Computed values

hexagonal FeS (iron(II) sulfide) (space group P-6m2), at 3 GPa by DFT (r2SCAN) (remark: not the ground state; doubtful) -> cell volume per atom 14.8 A^3/atom [experimental value: FeS (P-62c) at ambient pressure: volume = 15.10 Å³/atom (diffraction)]
AsSe (space group P21/c), +1% uniaxial strain along [010] by r2SCAN+D3(BJ) -> cell volume per atom 26.9 A^3/atom [experimental value: unstrained AsSe (P21/c): volume = 26.61 Å³/atom (diffraction)]
B2 GaCo, at 15 GPa by HISS -> cell volume per atom 10.5 A^3/atom [experimental value: GaCo (Pm-3m) at ambient pressure: volume = 11.92 Å³/atom (diffraction)]
tetragonal CuPt6Cr (space group P4/mmm), P4/mmm order with 33% unlike pairs by DFT (PBEsol) -> cell volume per atom 14.2 A^3/atom